First-principles data

RbVCl6 (C2/m), (010) surface, 13.8 Å film / r2SCAN / EA 6.43 eV
Ga₆P₄AsSb (Pm, #6), Si_{As} defect, 1 in 4 / LDA (remark: doubtful: it includes the strain energy of another functional's geometry) / substitutional energy 0.97 eV
Sr₂ZrO₄ (Pbam, #55) / HSE06 / enthalpy of formation -3.20 eV per atom
RbK3C4O4 (Amm2) / r2SCAN (remark: doubtful) / direction-averaged hole mass mh (harmonic mean) 2.589 m_e
Cs2TlMnCl6 (Fm-3m), (110) surface, 14.9 Å film / PBEsol / γ_surf 0.16 J m⁻²
NbPtSi (Pnma), (010) surface, 5.7 Å film / BEEF-vdW / density of electronic states g(E) within roughly 0.2 eV on either side of the Fermi level 0.837 states/eV per atom
CaNiGa₄ (001) surface (Pmma, #51), 6.8 Å film / PBEsol / γ_surf 0.84 J m⁻²
Y2RuNi (P4/mmm), Hf substituting for Y, 1 in 16 / r2SCAN+SOC / substitutional energy -0.46 eV
Pt₆Zn₂Pb₃Sb (Pm, #6) / HSE06 / computed bandgap 0.00 eV
InGa2AlAs4 (I-42m), Pb substituting for Ga, 1 in 10 / PBEsol / computed largest Eg near the Fermi energy 0.220 eV / computed gap between the highest occupied and lowest unoccupied levels 0.000 eV
Cs₂GeBr₆ (110) surface (Fm3̄m, #225), 15.1 Å film / PBEsol / EA 5.45 eV
Pb₂Sn₄S₃Se₃ (101̄0) surface (P3̄m1, #164), 3.6 Å film / r2SCAN / EA 3.93 eV
Hf2Pt8AlNi5 (C2/m), close pair / PBEsol (remark: doubtful: the cells may differ in a second way, such as a distortion that only some of them made, so their differences needn't come from the stated change) / pair association energy (negative favors association) 0.079 eV
Co₂Pt₆Ni (010) surface (Fmmm, #69), 16.8 Å film / r2SCAN / density of electronic states g(E) within roughly 0.2 eV on either side of the Fermi level 0.782 states/eV per atom / spin polarization near EF -53.90 % / largest on-site spin moment 2.276 μ_B
PbCl₂, (001) slab, about 9 Å thick / LDA / computed bandgap 3.22 eV
Sc₂SbTe (112̄0) surface (R3m, #160), 8.1 Å film / HSE06 / density of electronic states g(E) within roughly 0.2 eV on either side of the Fermi level 0.337 states/eV per atom
Mg₈S₆TeSe (I4̄2m, #121) / LDA / enthalpy of formation -1.43 eV per atom
Ti₅Sn₃ (P6₃/mcm, #193), Sc_{Ti} defect (15-fold site), 1 in 20 / r2SCAN / substitutional energy -0.68 eV
FeTa2S6 (C2/m), sheet, 1 layer / rVV10 / workfunction 5.67 eV
Be₂HgZn₃S₆ (C2, #5) / sX-LDA / computed direct band gap 2.809 eV
In₂Al₃N₅ (I4̄m2, #119) / B3PW91 / computed largest Eg near the Fermi energy 2.972 eV / computed gap between the highest occupied and lowest unoccupied levels 2.972 eV
Co₂Ni₂GeSi₃ (Pm, #6), neutral Si_{Ge} defect, 32-atom cell, from the pure elements / LDA (remark: doubtful: it includes the strain energy of another functional's geometry) / formation energy -0.48 eV
Ba₃MnSn₂O₉ (P3̄m1, #164) / HSE06 / computed largest Eg near the Fermi energy 2.031 eV / computed gap between the highest occupied and lowest unoccupied levels 2.031 eV / largest on-site spin moment 2.766 μ_B
PbGa2O4 (Fd-3m) / MACE-MPA-0+D3(BJ) (machine-learned potential) / volume per atom 12.9 Å3/atom [measured: PbGa2O4 (P1): volume 15.07 Å³/atom (diffraction)]
Pb₃Sn₂S₂Se₃ (112̄0) surface (R3m, #160), 6.3 Å film / HSE06 / mean nearest-neighbor separation 2.655 Å / geometric slab thickness excluding atomic radii 4.140 Å / minimum distance between any two atoms 2.394 Å
Sc4SiTe3 (P2/c), neutral Sc-on-Te antisite (site 2 of 3), 32-atom cell, from the pure elements / PET-OMAD-S (machine-learned potential) / formation energy 4.63 eV
La₄SnSb₂ (I4̄2d, #122) / TASK / density of electronic states g(E) within roughly 0.4 eV on either side of the Fermi level 0.826 states/eV per atom
NbO (Pm3̄m, #221), Ba_{Nb} defect, 1 in 12 / PBEsol+DMFT / largest long-lived d-shell local moment in the paramagnetic state 0.128 μ_B / largest instantaneous d-shell moment m_inst 1.595 μ_B
BaAu2P4 (Fddd), (100) surface, 4.9 Å film / PBEsol / VBM depth below vacuum 3.84 eV
CaRhN (P4/mmm, #123) / MS0 / density of electronic states g(E) within roughly 0.4 eV on either side of the Fermi level 0.388 states/eV per atom
Mg₂Sc₆C (Fm3̄m, #225) / HSE12s / density of electronic states g(E) within roughly 0.4 eV on either side of the Fermi level 0.715 states/eV per atom
Y8ZnAl2 (C2/m) / PBEsol (remark: without LO-TO splitting) / highest Γ-point phonon frequency 242 cm^-1